Simulation summary

Cu7Ag2 in P-31m by PBEsol => volume 12.6 Å³ per atom
Ga3AlPAs3 in P3m1, (10-10) biaxial strain, ε = +2% by PBEsol => volume 22.7 Å³ per atom
Ni3Co in P63/mmc by PBEsol => volume 10.4 Å³ per atom
Cs2Li2NiPdSe4 in Pmm2 by PET-OMat-S (machine-learned potential) => volume 30.6 Å³ per atom
Ag5Au2 in I4/mmm by PBEsol => volume 16.7 Å³ per atom
TaPtS2Te2 in P2/m by LDA (remark: doubtful: it relaxed to a cell whose proportions differ from the given one's by over 8%) => volume 20.8 Å³ per atom
CaCdPH in P63mc, -1% biaxial strain in the (0001) plane by PBEsol => volume 18.2 Å³ per atom
rutile titanium dioxide in P4_2/mnm by MACE-MPA-0 (machine-learned potential) => volume 10.7 Å³ per atom [measured: volume 10.38 Å³/atom (diffraction)]
BePb3S4 in P-43m by r2SCAN => volume 28.8 Å³ per atom
anti-B-sesquioxide-type magnesium nitride by SevenNet-l3i5 (machine-learned potential) => volume 11.9 Å³ per atom
CrAs2 in Pa-3 by OFR2 => volume 18.2 Å³ per atom
InGaAl2P2SbAs in Cm, (010) biaxial strain, ε = -2% by PET-OMat-S+D3(BJ) (machine-learned potential) => volume 23.6 Å³ per atom
RuCu3Al5 in I-4m2, uniaxial strain ε = +1.2% along [100] by r2SCAN => volume 15.5 Å³ per atom
Mo2WCo5Ni4 in Pmm2, at 2 GPa by PBEsol => volume 11.2 Å³ per atom
Sn6H16O4P2 in P-1 by HSE06+D3 => volume 16.3 Å³ per atom
BaCo2Ge in P6_3/mmc, external pressure of 3 GPa by SevenNet-l3i5 (machine-learned potential) => volume 20.0 Å³ per atom